Simulation summary

Formula & Symmetry & System & Method & Remark & Result & experimental value \\
\hline
YAuSn & P6$_3$mc & - & r²SCAN+SOC & - & cell volume per atom 23.4 Å^3/atom & volume 22.87 Å³/atom (diffraction) \\
NbTa$_3$ & Immm & at 8 GPa & r2SCAN meta-GGA & - & density of states within about 0.2 eV of the Fermi energy 1.227 states/eV per atom; mean Fermi speed 4.902 10⁵ m/s & - \\
Ga$_2$Al$_3$N$_5$ & I4/mmm & - & PET-MAD-S 1.6 (machine-learned potential) & - & directionally averaged lattice thermal conductivity κ$_L$ at 300 K 19.37 W/(m·K); basal-plane (⊥ c) lattice thermal conductivity at T = 300 K 21.38 W/(m·K); Tr(κ$_L$)/3 at 300 K with zero isotopic mass variance 19.46 W/(m·K) & - \\
Sn$_2$Ge$_4$SiC & Fmm2 & - & HSE06 hybrid DFT & - & aggregate shear-wave velocity V$_S$ 3.198 km/s; elastic Debye temperature θ$_D$ 377.1 K & - \\
SiP & P6$_3$/mmc & - & HSE06+D3(BJ) & - & density of states within about 0.2 eV of the Fermi energy 0.159 states/eV per atom; mean Fermi speed 13.11 10⁵ m/s; energy relative to the R$\bar{3}$m phase 177.2 meV per atom & - \\
GaAlNSb & Pmn2$_1$ & - & MN12-SX & - & theoretical band-gap energy 0.00 eV & - \\
Zr$_2$TiTe$_2$ & Cmcm & - & rVV10 & - & cell volume per atom 25.2 Å^3/atom & - \\
In$_2$Sn & C2/m & - & GGA-PBEsol & without LO-TO splitting & highest-frequency Γ mode without LO–TO splitting 112 cm^-1 & - \\
In$_2$GaBBi$_2$Sb$_2$ & Pmm2 & - & PET-OMAD-S (machine-learned potential) & - & compression modulus 46 GPa & - \\
MnFeSe$_2$ & P$\bar{4}$m2 & - & sX-LDA & - & maximum spin magnetic moment on a single atom 4.469 Bohr magnetons & - \\
TiSe & P$\bar{6}$m2 & - & r2SCAN meta-GGA & - & density of states within about 0.2 eV of the Fermi energy 0.193 states/eV per atom; mean Fermi speed 2.271 10⁵ m/s & - \\
Nb$_6$PdGa & Pm$\bar{3}$ & - & PET-OMat-S (machine-learned potential) & - & enthalpy of formation -0.17 eV per atom & - \\